DFT results

With PBE+D3(BJ), we obtain for δ-molybdenum mononitride in P6_3mc a volume of 10 Å³ per atom. Experimentally, it has a volume of 10.01 Å³/atom (diffraction).